CaGeSi in Imma, no. 74 by rVV10 (remark: doubtful: it includes the strain energy of another functional's geometry) → heat of formation -0.2 eV atom⁻¹
FePt₃ in P4/mmm, no. 123 by r2SCAN-L → heat of formation -0.2 eV atom⁻¹ [observed: FePt3 (Pm-3m): formation enthalpy -82.78 kJ/mol, or -0.2145 eV/atom (high-temperature direct synthesis calorimetry)]